Simulation summary

Calculations on ordered GaAs0.25Sb0.75 (I-42m, #121) with DFT (PBEsol) yield a cell parameter a of 6.005 Å, a cell length c of 11.99 Å, a density of 5.524 g/cm^3 and an average nearest-neighbor distance ⟨dNN⟩ of 2.540 Å.
Calculations on ordered Ba0.5Ca0.5As (P-6m2, #187) with hybrid DFT (HSE06) yield a cell parameter a of 4.779 Å, a cell length c of 6.372 Å, a density of 4.312 g/cm^3, an average nearest-neighbor distance ⟨dNN⟩ of 2.862 Å and a mean Ba–neighbor distance (6 nearest neighbors) of 3.363 Å.
With DFT (r2SCAN), we obtain for AlB2As3 (I-4m2, #119) (at 7.5 GPa) a cell parameter a of 3.485 Å, a cell length c of 15.40 Å, a density of 4.853 g/cm^3, an average nearest-neighbor distance ⟨dNN⟩ of 2.126 Å, a shortest bond length from Al to its first coordination sphere of 2.343 Å and a longest center-to-vertex distance in the Al coordination polyhedron of 2.343 Å.
Calculations on Ba2YPdO6 (Fm-3m, #225) with DFT (r2SCAN) yield a cell parameter a of 8.347 Å, a density of 6.465 g/cm^3 and an average nearest-neighbor distance ⟨dNN⟩ of 2.192 Å.
With DFT (r2SCAN), we obtain for SnC (P3m1, #156) (+0.8% biaxial strain in the (0001) plane) a cell parameter a of 3.596 Å, a cell length c of 29.07 Å, a density of 6.667 g/cm^3, an average nearest-neighbor distance ⟨dNN⟩ of 2.191 Å, a shortest bond length from Sn to its first coordination sphere of 2.188 Å and a longest center-to-vertex distance in the Sn coordination polyhedron of 2.197 Å.
With DFT (r2SCAN), we obtain for delta-Cr a cell parameter a of 4.509 Å, a density of 7.537 g/cm^3, an average nearest-neighbor distance ⟨dNN⟩ of 2.321 Å and a mean Cr–neighbor distance (12 nearest neighbors) of 2.577 Å. Experimentally, it has a = 4.588 Å (Cr3Si type) and a density of 7.152 g/cm³ (Cr3Si type).
Calculations on SrAg2Zn (R-3m, #166) with DFT (r2SCAN) yield a cell parameter a of 4.573 Å, a cell length c of 16.07 Å, a density of 6.311 g/cm^3 and an average nearest-neighbor distance ⟨dNN⟩ of 2.822 Å.
With DFT (r2SCAN), we obtain for InAl3P2As2 (R3m) (+2% biaxial strain in the (0001) plane) a cell parameter a of 4.100 Å, a cell length c of 38.99 Å, a density of 3.577 g/cm^3, an average nearest-neighbor distance ⟨dNN⟩ of 2.427 Å, a shortest bond length from P to its first coordination sphere of 2.358 Å and a longest center-to-vertex distance in the P coordination polyhedron of 2.533 Å.
With hybrid DFT (HSE06), we obtain for CdHgS2 (R3m) (at 6 GPa) a cell parameter a of 4.064 Å, a cell length c of 39.72 Å, a density of 6.614 g/cm^3, an average nearest-neighbor distance ⟨dNN⟩ of 2.485 Å, a shortest bond length from Cd to its first coordination sphere of 2.480 Å and a longest center-to-vertex distance in the Cd coordination polyhedron of 2.483 Å.
Calculations on Sr2Y2AgAuSe6 (Amm2, #38) with hybrid DFT (HSE06) yield a cell parameter a of 10.71 Å, a b lattice parameter of 4.160 Å, a cell length c of 13.81 Å, a density of 6.111 g/cm^3 and an average nearest-neighbor distance ⟨dNN⟩ of 2.739 Å.
Calculations on IrInO4 (P21/c, #14) with DFT (r2SCAN) yield a cell parameter a of 5.710 Å, a b lattice parameter of 4.695 Å, a cell length c of 5.533 Å, a density of 8.766 g/cm^3, an average nearest-neighbor distance ⟨dNN⟩ of 1.966 Å and a conventional unit-cell parameter β of 108.6 degrees.
Calculations on SrScPO (Pmc21, #26) with hybrid DFT (HSE06) yield a cell parameter a of 4.489 Å, a b lattice parameter of 6.932 Å, a cell length c of 6.106 Å, a density of 3.138 g/cm^3, an average nearest-neighbor distance ⟨dNN⟩ of 2.270 Å and a mean Sr–neighbor distance (2 nearest neighbors) of 2.555 Å.
With DFT (r2SCAN), we obtain for Pd5Ag3 (Cmmm, #65) (+0.8% uniaxial strain along [010]) a cell parameter a of 7.850 Å, a b lattice parameter of 8.152 Å, a cell length c of 3.936 Å, a density of 11.28 g/cm^3, an average nearest-neighbor distance ⟨dNN⟩ of 2.778 Å and a shortest bond length from Ag to its first coordination sphere of 2.774 Å.
With DFT (r2SCAN), we obtain for LiScPtSn (F-43m, #216) a cell parameter a of 6.486 Å, a density of 8.901 g/cm^3 and an average nearest-neighbor distance ⟨dNN⟩ of 2.809 Å.
With DFT (r2SCAN), we obtain for IrCoCu2Al4 (Cmm2, #35) a cell parameter a of 5.019 Å, a b lattice parameter of 7.961 Å, a cell length c of 5.108 Å, a density of 7.910 g/cm^3 and an average nearest-neighbor distance ⟨dNN⟩ of 2.505 Å.
With DFT (r2SCAN), we obtain for YGaAl2N4 (Pmm2) a cell parameter a of 3.266 Å, a b lattice parameter of 6.659 Å, a cell length c of 4.529 Å, a density of 4.529 g/cm^3, an average nearest-neighbor distance ⟨dNN⟩ of 1.960 Å and a shortest bond length from Al to its first coordination sphere of 1.913 Å.
With DFT (r2SCAN), we obtain for Ti6Ga2C (P4/mmm, #123) a cell parameter a of 4.128 Å, a cell length c of 7.973 Å, a density of 5.360 g/cm^3 and an average nearest-neighbor distance ⟨dNN⟩ of 2.412 Å.
Calculations on AgInSe2O8 (C2/m) with hybrid DFT (HSE06) yield a cell parameter a of 8.635 Å, a b lattice parameter of 5.601 Å, a cell length c of 7.755 Å, a density of 4.509 g/cm^3, an average nearest-neighbor distance ⟨dNN⟩ of 1.728 Å and a conventional unit-cell parameter β of 87.23 degrees.
With DFT (r2SCAN), we obtain for InGa2BP4 (R3m, #160) (+1% biaxial strain in the (0001) plane) a cell parameter a of 3.819 Å, a cell length c of 37.45 Å, a density of 4.096 g/cm^3, an average nearest-neighbor distance ⟨dNN⟩ of 2.251 Å, a shortest bond length from B to its first coordination sphere of 1.954 Å and a longest center-to-vertex distance in the B coordination polyhedron of 1.954 Å.
Calculations on stannite Cu2CdSnSe4 with DFT (r2SCAN) yield a cell parameter a of 5.852 Å, a cell length c of 11.47 Å, a density of 5.699 g/cm^3, an average nearest-neighbor distance ⟨dNN⟩ of 2.471 Å, a shortest bond length from Se to its first coordination sphere of 2.421 Å and a longest center-to-vertex distance in the Se coordination polyhedron of 2.661 Å. When it is measured, a = 5.832 Å (tetragonal) and the density is 5.75 g/cm³ (tetragonal, experimental density).
Calculations on ordered SrGaAlTe0.5S3.5 (Cm, #8) (-1.2% uniaxial strain along [100]) with DFT (r2SCAN) yield a cell parameter a of 10.72 Å, a b lattice parameter of 10.69 Å, a cell length c of 6.052 Å, a density of 3.449 g/cm^3, an average nearest-neighbor distance ⟨dNN⟩ of 2.407 Å and a shortest bond length from S to its first coordination sphere of 2.265 Å.
Calculations on IrNiSi2 (Pmm2, #25) with DFT (r2SCAN) yield a cell parameter a of 2.912 Å, a b lattice parameter of 3.469 Å, a cell length c of 4.938 Å, a density of 10.22 g/cm^3 and an average nearest-neighbor distance ⟨dNN⟩ of 2.354 Å.
With DFT (r2SCAN), we obtain for TlMnF6 (R-3, #148) (remark: doubtful: two programs disagree under PBEsol) a cell parameter a of 5.306 Å.
Calculations on BaZnO2 (Cmcm, #63) with hybrid DFT (HSE06) yield a cell parameter a of 3.477 Å, a b lattice parameter of 11.98 Å, a cell length c of 5.977 Å, a density of 6.261 g/cm^3 and an average nearest-neighbor distance ⟨dNN⟩ of 2.179 Å.
Calculations on LiHfNO (P-6m2, #187) with DFT (r2SCAN) yield a cell parameter a of 3.607 Å, a cell length c of 4.177 Å, a density of 7.600 g/cm^3 and an average nearest-neighbor distance ⟨dNN⟩ of 2.083 Å.
Calculations on Sc4SnC2Sb (P-6m2, #187) with DFT (r2SCAN) yield a cell parameter a of 3.397 Å, a cell length c of 14.51 Å, a density of 5.090 g/cm^3 and an average nearest-neighbor distance ⟨dNN⟩ of 2.503 Å.
With DFT (r2SCAN), we obtain for Ba2BiNbO6 (R-3, #148) (-1% biaxial strain in the (0001) plane) a cell parameter a of 6.034 Å, a cell length c of 14.87 Å, a density of 7.146 g/cm^3, an average nearest-neighbor distance ⟨dNN⟩ of 2.169 Å, a shortest bond length from O to its first coordination sphere of 1.993 Å and a longest center-to-vertex distance in the O coordination polyhedron of 1.993 Å.
Calculations on Pb4SnSe2Te3 (R3m, #160) with DFT (r2SCAN) yield a cell parameter a of 4.497 Å, a cell length c of 55.04 Å, a density of 7.692 g/cm^3 and an average nearest-neighbor distance ⟨dNN⟩ of 3.150 Å.
Calculations on orthorhombic SiS2 (Ibam, #72) with r2SCAN+D3(BJ) yield a cell parameter a of 5.501 Å, a b lattice parameter of 9.598 Å, a cell length c of 5.517 Å, a density of 2.103 g/cm^3, an average nearest-neighbor distance ⟨dNN⟩ of 2.131 Å and a mean S–neighbor distance (2 nearest neighbors) of 2.131 Å. When it is measured, a = 5.564 Å (structure determination, on the paper's own axes) and the density is 2020 kg/m³ (298 K).
With DFT (r2SCAN), we obtain for RuAl2 (Fddd, #70) (at 3 GPa) a cell parameter a of 4.682 Å, a b lattice parameter of 7.931 Å, a cell length c of 8.743 Å, a density of 6.343 g/cm^3, an average nearest-neighbor distance ⟨dNN⟩ of 2.558 Å and a mean distance between the aluminum site and the 10 closest atoms of 2.633 Å. Measurements on RuAl2 (Fddd) find a = 4.716, b = 8.011, c = 8.788 Å (powder, X-ray Rietveld refinement, on the paper's own axes). Measurements on RuAl2 (Fddd) at ambient pressure find a density of 6.206 g/cm³ (X-ray).
Calculations on VMoO5 (P4/n, #85) with r2SCAN+D3(BJ) yield a cell parameter a of 6.534 Å, a density of 4.192 g/cm^3, an average nearest-neighbor distance ⟨dNN⟩ of 1.717 Å and a mean Mo–neighbor distance (4 nearest neighbors) of 1.764 Å. Experimentally, it has a = 6.608, c = 4.265 Å (diffraction).
Calculations on V2TiMoSi4 (Pmm2, #25) with DFT (PBEsol) yield a cell parameter a of 2.897 Å, a b lattice parameter of 7.849 Å, a cell length c of 4.808 Å, a density of 5.438 g/cm^3 and an average nearest-neighbor distance ⟨dNN⟩ of 2.541 Å.